DFT results

In2Al5P4Sb3 (Cm), Sn substituting for In (next to 4 P), 10% Sn
functional: hybrid DFT (HSE06)
calculated largest energy gap near the Fermi level: 0.566 eV
calculated energy gap between occupied and unoccupied states: 0.566 eV
cell spin magnetic moment: 1 Bohr magnetons
largest local spin magnetic moment μ_spin: 0.162 Bohr magnetons

BeZnTe2 (Pmn21), Se substituting for Te (next to 1 Be and 3 Zn), 1 in 16
functional: hybrid DFT (HSE06)
calculated largest energy gap near the Fermi level: 2.690 eV
calculated energy gap between occupied and unoccupied states: 2.690 eV

Mg2TeO5 (C2/c), substitutional Zn on the Mg site (Zn_Mg), 1 out of 12
functional: DD-RSH-CAM
calculated largest energy gap near the Fermi level: 6.566 eV
calculated energy gap between occupied and unoccupied states: 6.566 eV

LaY2AlO6 (lanthanum yttrium aluminum oxide) (Pmn21), substitutional Sc on the La site (Sc_La), 1 out of 4
functional: DFT (r2SCAN)
calculated largest energy gap near the Fermi level: 4.095 eV
calculated energy gap between occupied and unoccupied states: 4.095 eV

cubic pyrochlore Ta2Ca2O7
functional: DD-RSH-CAM
calculated largest energy gap near the Fermi level: 4.889 eV
calculated energy gap between occupied and unoccupied states: 4.889 eV

ZnGa2Se4 (zinc gallium selenide) (P-42m), substitutional Bi on the Se site (Bi_Se), 1 out of 16
functional: GW (G0W0@r2SCAN)
calculated largest energy gap near the Fermi level: 0.761 eV
calculated energy gap between occupied and unoccupied states: 0.761 eV
experiment: undoped ZnGa2Se4 (phase not stated): band gap 2.2 eV (298 K, approximate; structure uncertain)

Mg3Cd2HgTe6 (magnesium cadmium mercury telluride) (P3m1), substitutional Li on the Hg site (Li_Hg), 1 out of 4
functional: hybrid DFT (HSE06)
calculated largest energy gap near the Fermi level: 1.639 eV
calculated energy gap between occupied and unoccupied states: 0.000 eV

tetragonal BaO2 (I4/mmm), Sc substituting for Ba, 12.5% Sc
functional: hybrid DFT (HSE06)
calculated largest energy gap near the Fermi level: 2.767 eV
calculated energy gap between occupied and unoccupied states: 2.767 eV
cell spin magnetic moment: 1 Bohr magnetons
largest local spin magnetic moment μ_spin: 0.696 Bohr magnetons

Ag2SrGeS3Se (P1), substitutional P on the S site (P_S) (site 3 of 3), 1 out of 12
functional: hybrid DFT (HSE06)
calculated largest energy gap near the Fermi level: 1.128 eV
calculated energy gap between occupied and unoccupied states: 0.000 eV

NiBa2Te4O10Cl2 (P-1), substitutional As on the O site (As_O) (site 5 of 5), 1 out of 20
functional: r2SCAN+rVV10
calculated largest energy gap near the Fermi level: 1.315 eV
calculated energy gap between occupied and unoccupied states: 1.315 eV

Sr2MgS3 (P-3m1), neutral Sr vacancy, 24-atom cell
functional: DD-RSH-CAM
remark: doubtful: the moment doesn't fit the electron count, so bands are partly filled on this k-mesh
calculated largest energy gap near the Fermi level: 3.508 eV
calculated energy gap between occupied and unoccupied states: 0.000 eV
cell spin magnetic moment: 1.5 Bohr magnetons
largest local spin magnetic moment μ_spin: 0.229 Bohr magnetons

wurtz-stannite CdCu2SiS4, substitutional Na on the Cd site (Na_Cd), 1 out of 4
functional: PBEsol+D3
calculated largest energy gap near the Fermi level: 1.489 eV
calculated energy gap between occupied and unoccupied states: 0.000 eV
experiment: undoped CdCu2SiS4 (orthorhombic, Pmn21): band gap 2.45 eV

Ta2SnO6 (C2/c), V substituting for Sn, 1 in 4
functional: hybrid DFT (HSE06)
calculated largest energy gap near the Fermi level: 2.385 eV
calculated energy gap between occupied and unoccupied states: 2.385 eV
cell spin magnetic moment: 3 Bohr magnetons
largest local spin magnetic moment μ_spin: 2.264 Bohr magnetons

ZnSnF6 (zinc tin fluoride) (R-3), substitutional Pb on the Sn site (Pb_Sn), 1 out of 4
functional: hybrid DFT (HSE06)
calculated largest energy gap near the Fermi level: 5.168 eV
calculated energy gap between occupied and unoccupied states: 5.168 eV

Rb2Cu2TiS4 (P42/mcm), Hg substituting for Cu, 1 in 8
functional: hybrid DFT (HSE06)
calculated largest energy gap near the Fermi level: 1.710 eV
calculated energy gap between occupied and unoccupied states: 0.000 eV
experiment: undoped Rb2Cu2TiS4 (P42/mcm): band gap 2.19 eV (optical absorption)

MgAl2O4 (Cmcm), Ta substituting for Mg, 1 in 10
functional: hybrid DFT (HSE06)
calculated largest energy gap near the Fermi level: 4.851 eV
calculated energy gap between occupied and unoccupied states: 1.776 eV
cell spin magnetic moment: 1 Bohr magnetons
largest local spin magnetic moment μ_spin: 0.532 Bohr magnetons

In6P5As (C2), neutral As on the P site (As_P) (site 3 of 3), supercell size: 36 atoms
functional: DD-PBE0
calculated largest energy gap near the Fermi level: 0.938 eV
calculated energy gap between occupied and unoccupied states: 0.938 eV

Zn4S2SeTe (I-4), As substituting for Se, 1 in 5
functional: hybrid DFT (HSE06)
calculated largest energy gap near the Fermi level: 1.532 eV
calculated energy gap between occupied and unoccupied states: 0.711 eV
cell spin magnetic moment: 1 Bohr magnetons
largest local spin magnetic moment μ_spin: 0.329 Bohr magnetons

AgCrTiS4 (silver chromium titanium sulfide) (I212121)
functional: hybrid DFT (HSE06)
remark: doubtful
calculated largest energy gap near the Fermi level: 0.552 eV
calculated energy gap between occupied and unoccupied states: 0.552 eV
largest local spin magnetic moment μ_spin: 2.990 Bohr magnetons

NaLaTl2I6 (sodium lanthanum thallium iodide) (R3), substitutional Cd on the Na site (Cd_Na), 1 out of 4
functional: hybrid DFT (HSE06)
remark: doubtful: a missing or small moment may come from starting with too little spin, or none
calculated largest energy gap near the Fermi level: 2.277 eV
calculated energy gap between occupied and unoccupied states: 0.000 eV

TaAt4 (C2/m), substitutional I on the At site (I_At) (site 3 of 3), 1 out of 24
functional: HISS
calculated largest energy gap near the Fermi level: 0.958 eV
calculated energy gap between occupied and unoccupied states: 0.958 eV

WSTe, substitutional As on the S site (As_S) in a sheet, 1 out of 12
functional: hybrid DFT (HSE06)
calculated largest energy gap near the Fermi level: 1.450 eV
calculated energy gap between occupied and unoccupied states: 0.000 eV

GaInCu2Se2Te2 (C2)
functional: DFT (r2SCAN)
calculated largest energy gap near the Fermi level: 0.338 eV
calculated energy gap between occupied and unoccupied states: 0.338 eV

ZnTiNb2O8 (P2), Cd substituting for Zn, 1 in 4
functional: hybrid DFT (HSE06)
calculated largest energy gap near the Fermi level: 4.204 eV
calculated energy gap between occupied and unoccupied states: 4.204 eV